We ran LDA on PdFePt2 [Imm2, orthorhombic] and found that its mean density of states in a window of roughly ±0.2 eV centred on E_F is 1.228 states/eV per atom, its mean Fermi velocity ⟨v_F⟩ is 3.037 10⁵ m/s, its spin polarization near E_F is -10.53 % and its maximum site-projected spin moment is 2.935 μ_B.

We ran SevenNet-l3i5 (machine-learned potential) on Ni6Hf7 [R-3m, rhombohedral] and found that its mean atomic volume is 16 Å³ per atom.

We ran r2SCAN on Au6PdHf [C2/m, monoclinic] (C2/m chemical order, 50% hetero-pairs) and found that its mean density of states in a window of roughly ±0.4 eV centred on E_F is 0.394 states/eV per atom.

We ran OFR2 on Nb3P2 [P4/mbm] and found that its heat of formation is -0.8 eV per atom.

When ordered SrSe0.4S0.4Te0.2 [Immm, orthorhombic] is calculated with PBEsol, the mean atomic volume is 30 Å³ per atom.

We ran B1WC on GeBiTe3 [R-3, rhombohedral] (keeping the GeSbTe3 lattice) and found that its calculated direct band gap is 0.724 eV.

When Ti2Ta3Si4 [P21/c] is calculated with HSE12+SOC, the calculated band-gap energy is 0.0 eV.

We ran PET-OMat-S (machine-learned potential) on Al2FeV3C2 [P3m1, trigonal] (biaxially strained by -2% in the (0001) plane) and found that its mean atomic volume is 11 Å³ per atom.

We ran SevenNet-0 (machine-learned potential) on Ti3B2O [C2/m] and found that its heat of formation is -1.3 eV per atom.

When Sn2BaO3 [C2/c, monoclinic] is calculated with r²SCAN+rVV10 (remark: doubtful: it includes the strain energy of another functional's geometry), the heat of formation is -2.1 eV per atom.

We ran HSE06 on ordered Na0.75Li0.25Se [Amm2, orthorhombic] and found that its calculated band-gap energy is 2.3 eV.

We ran r²SCAN+D3(BJ) on SnTiHfS6 [R-3, rhombohedral] (+1.5% axial strain in the [11-20] direction) and found that its mean atomic volume is 22 Å³ per atom.

In the lab, Sr2IrO4 (I41/acd) shows a bulk modulus of 162 GPa (20 K, synchrotron powder XRD in a diamond anvil cell with helium). When Sr2IrO4 [P2/m] is calculated with PBEsol, the bulk modulus K is 87 GPa.

We ran AM05 on GaNi8 [I4/mmm, tetragonal] (remark: doubtful: it includes the strain energy of another functional's geometry) and found that its heat of formation is -0.1 eV per atom.

When AuCs2Sb [Cmcm, orthorhombic] is calculated with PBEsol+D3(BJ), the calculated direct band gap is 1.172 eV.

Measurements on unstrained CdO (Fm-3m) find a volume of 12.94 Å³/atom (diffraction). We ran PBEsol on CdO [Fm-3m, cubic] (biaxially strained by +2% in the (110) plane) and found that its mean atomic volume is 13 Å³ per atom.

When Be7MgS5Se3 [P3m1, trigonal] is calculated with vdW-DF2, the CBM effective mass is 0.54 m₀.

When Bi2SbGaS6 [R3m, rhombohedral] (at a pressure of 6 GPa) is calculated with HSE06+D3(BJ), the calculated band-gap energy is 0.3 eV.

When Y2C3N6 [C2/m, monoclinic] (+2.4% equibiaxial strain in (001), other strain components zero) is calculated with DD-r²SCANH, the calculated band-gap energy is 4.4 eV.

When ordered Ba0.5Sr0.25Ca0.25Se0.75S0.25 [C2/m, monoclinic] (C2/m chemical order, 42% hetero-pairs) is calculated with N12 (remark: doubtful: it includes the strain energy of another functional's geometry), the heat of formation is -1.9 eV per atom.

When CoSr2Ge [R3m, rhombohedral] is calculated with PBEsol+DMFT, the calculated band-gap energy is 0.0 eV.

We ran PBEsol on Pd6Pt2Fe [C2/m, monoclinic] (+1.5% shear, axes [001] and [010]) and found that its net magnetic moment μ is 0.5 Bohr magnetons per atom.

When Co4Mn3Si [I4/mmm, tetragonal] is calculated with PET-OMat-S (machine-learned potential), the heat of formation is -0.3 eV per atom.

As measured, Ta2O5 (Amm2) has a band gap of 4.0 eV (powder, diffuse reflectance). We ran evGW0@r²SCAN on B-Ta2O5 and found that its calculated direct band gap is 5.150 eV.